[DFT-HSE06] Sc2Ti4C3 [C2/m]: bulk modulus = 117 GPa
[MACE-MPA-0 (machine-learned potential)] Y2PdN2 [I4/mmm]: volume = 15.2 Å³ per atom
[SOGGA11] NaLiGeF6 [P312]: mean electron effective mass = 0.89 electron masses
[DFT-PBEsol] Li2Zn2AsP [Cm], +2.4% uniaxial strain along [100] (remark: doubtful): static dielectric constant = 22.5
[DFT-HSE06] Mg2HgZn2Te5 [R3m]: lowest optical phonon at the zone centre (negative if imaginary) = 21.39 cm⁻¹
[DFT-r2SCAN] NbAs (niobium monoarsenide) [I41md], +2% biaxial strain in the (110) plane, other dimensions held (remark: without LO-TO splitting): highest zone-center phonon frequency = 254 cm⁻¹ [experiment: NbAs (I41md): highest zone-centre phonon = 268 cm⁻¹ (at room temperature, by Raman spectroscopy, on a single crystal)]
[SevenNet-0+D3(BJ) (machine-learned potential)] KAl2F7 [Cmmm] (remark: without LO-TO splitting): highest zone-center phonon frequency = 632 cm⁻¹
[DFT-r2SCAN] MgYScHfO6 [R3], -1.2% biaxial strain in the (0001) plane: lowest optical phonon at the zone centre (negative if imaginary) = 148.8 cm⁻¹, mean electronic relative permittivity = 3.974, long-wavelength refractive index (mean over directions) = 1.994, birefringence (extraordinary less ordinary index) = -0.031